Bi1 Li2 Nb1 O6 (#146), +2% isotropic strain within the (0001) plane / CHGNet 0.3.0 (machine-learned potential) / energy difference ΔE with respect to the unstrained lattice: 3.474 meV atom⁻¹ / mean in-plane stress (negative in compression): 2.010 GPa
4H-SiC (P63mc), -0.8% biaxial strain in the (0001) plane / PBEsol / m<sub>h</sub>* (harmonic average over directions): 0.728 m_0 / energy difference ΔE with respect to the unstrained lattice: 2.557 meV atom⁻¹ / mean in-plane stress (negative in compression): -4.942 GPa; vs measured: unstrained SiC (4H, P63mc): hole mass = 1 m_e (density-of-states)
Bi1 Cl3 (#221), biaxially strained by +2% in the (001) plane, cell otherwise fixed / HSEsol / calculated band-gap energy: 1.63 eV
InGa (R-3m) / revPBE (remark: doubtful) / density of states N(E) averaged over approximately E<sub>F</sub> ± 0.2 eV: 0.394 states/eV per atom
ScBa2NbO6 (P4/mmm) / PBEsol / lattice constant a: 4.099 Å / lattice constant c: 8.273 Å / crystallographic density D<sub>x</sub>: 6.075 g/cm³ / average nearest-neighbour interatomic distance: 2.167 Å
As1 O8 P1 Sc2 (#119), +1% uniaxial strain parallel to [100] / r2SCAN (remark: doubtful) / effective mass of electrons: 0.89 m_0
zinc-blende GaN (#216), +2% isotropic strain within the (110) plane / r2SCAN / effective mass of electrons: 0.16 m_0; vs measured: unstrained GaN (zincblende, F-43m): electron mass = 0.15 m_e (band edge)
Ga3 In1 O6 (#146), +1.2% uniaxial strain parallel to [0001] / HSE06@PBE / calculated band-gap energy: 3.38 eV; vs measured: (In0.25Ga0.75)2O3 (alloy): band gap = 4.55 eV (PLD film)
ScInAl2O6 (R3), -3% biaxial strain in the (0001) plane / PBE / effective mass of electrons: 0.45 m_0
K1 Mn1 O2 (#122) / PBE / net magnetic moment μ: 0.00 μ_B/atom
CaLaNi2O6 (Fm-3m) / PBEsol / net magnetic moment μ: 0.09 μ_B/atom
Ga1 In1 S2, 2D form / MACE-MPA-0+D3(BJ) (machine-learned potential) / formation enthalpy: -0.58 eV/atom
KCO2 (Pbam), +3% shear strain between [010] and [001] / PBE / effective mass of electrons: 1.48 m_0
CoRh4Al5 (P4/m), at 20 GPa / PBEsol / lattice constant a: 6.405 Å / lattice constant c: 2.874 Å / crystallographic density D<sub>x</sub>: 8.526 g/cm³ / average nearest-neighbour interatomic distance: 2.454 Å / minimum distance from Co to its nearest neighbors: 2.422 Å / longest Co–neighbour distance in the first coordination sphere: 2.422 Å
CdI2-type HfSe<sub>2</sub>, biaxially strained by +1.5% in the (0001) plane, cell otherwise fixed / WC / calculated direct band gap: 1.237 eV; vs measured: unstrained HfSe2 (1T, P-3m1): smallest direct gap = 2.02 eV (reflectivity)
Ge2 O8 Si1 Sn1 (#12), +1% isotropic strain within the (001) plane / PBEsol / effective mass of electrons: 0.25 m_0
GeSi4C5 (Cm) / r2SCAN / formation enthalpy: 0.31 eV/atom
rock-salt SrS (#225), at 6 GPa / PBEsol / m<sub>h</sub>* (harmonic average over directions): 0.470 m_0
Mg1 O4 Pt1 Ti1 (#74), uniaxial [001] strain of +2%, laterally clamped / PBE / calculated band-gap energy: 0.00 eV
NaCu2 (Fd-3m) / PBEsol / atomic volume: 15.0 Å³ per atom
TiMoN2 (P-3m1) / LDA (remark: doubtful) / density of states N(E) averaged over approximately E<sub>F</sub> ± 0.2 eV: 0.262 states/eV per atom
C14 TaCr<sub>2</sub>, biaxially strained by +2.4% in the (11-20) plane, cell otherwise fixed / PBE / average nearest-neighbour interatomic distance: 2.586 Å / minimum distance from Ta to its nearest neighbors: 2.880 Å / longest Ta–neighbour distance in the first coordination sphere: 3.127 Å
pyrite-type RuSe<sub>2</sub> / PBE / lowest zone-center optical phonon frequency (negative if imaginary): 131.1 cm-1
Mo3C (Pnma) / LAK / density of states N(E) averaged over approximately E<sub>F</sub> ± 0.4 eV: 0.522 states/eV per atom
Fe2CoPd (Cmmm), +2% biaxial strain in the (010) plane / PBEsol / longest Fe–neighbour distance in the first coordination sphere: 2.819 Å / strain perpendicular to the (010) plane: -3.395 %
Ga5 In1 N6 (#8), +1% uniaxial strain parallel to [001] / LDA / m<sub>h</sub>* (harmonic average over directions): 0.447 m_0 / energy difference ΔE with respect to the unstrained lattice: 1.165 meV atom⁻¹ / axial stress under uniaxial loading (tensile positive): 3.180 GPa
O6 Si2 Zr1 (#21) / PET-MAD-S 1.6 (machine-learned potential) / atomic volume: 17.0 Å³ per atom
Ag1 Al3 (#123), -2% isotropic strain within the (001) plane / EAM (force field) / energy difference ΔE with respect to the unstrained lattice: 4.530 meV atom⁻¹ / mean in-plane stress (negative in compression): -2.218 GPa
Sr2GeMnO6 (P-3m1), at 6 GPa / MACE-MPA-0 (machine-learned potential) (remark: not the ground state) / atomic volume: 12.2 Å³ per atom
InSb-I / r2SCAN (remark: without LO-TO splitting) / top zone-centre optical mode: 174 cm-1; vs measured: highest zone-centre phonon = 180 cm⁻¹ (zinc blende, Raman spectroscopy)
LiNiO2 (P4/mmm) / r2SCAN (remark: doubtful: it includes the strain energy of another functional's geometry) / formation enthalpy: -1.42 eV/atom; vs measured: LiNiO2 (R-3m): formation enthalpy = -1.537 eV/atom (powder, 298 K, high-temperature oxide melt drop solution calorimetry)
wurtzite InP / PBE / atomic volume: 26.5 Å³ per atom; vs measured: InP (F-43m): volume = 25.03 Å³/atom (diffraction)